Simulation summary

| Formula | Symmetry | Case | experiment | Functional | Remark | Result |
|---|---|---|---|---|---|---|
| CuAu-type NbIr | - | -0.8% biaxial strain parallel to (110) | unstrained NbIr (P4/mmm): volume 15.66 Å³/atom (diffraction) | N12 | - | atomic volume 15.6 Å3/atom |
| CaH2S2 | P-3m1 | - | - | rev-vdW-DF2 | - | computed lowest direct bandgap 3.769 eV |
| ilmenite-type LiTaO3 | R-3 | - | LiTaO3 (R3c): smallest direct gap 4.9 eV (298 K) | DSH | - | computed lowest direct bandgap 7.580 eV |
| YNbSe4 | C2/c | - | - | TPSS | doubtful: it includes the strain energy of another functional's geometry | E_form -1.14 eV atom⁻¹ |
| Ba2Cd2Au4ZnCu | C222 | on the lattice of Ba2Cd2Au4ZnAg | - | PBEsol | - | frequency of the lowest Γ-point optical mode (negative values denote imaginary frequencies) 16.49 cm⁻¹ |
| Ti4AgZn | P4/mmm | - | - | r2SCAN | - | ρλ product along [001] 17.03 10⁻¹⁶ Ω m² |
| Zn2GaAl3O8 | R-3m | - | - | r2SCAN | - | average electron effective mass 0.34 m_0 |
| SrS₃ (strontium trisulfide) | Aea2 | - | - | PBEsol+D3(BJ) | - | atomic volume 22.9 Å3/atom |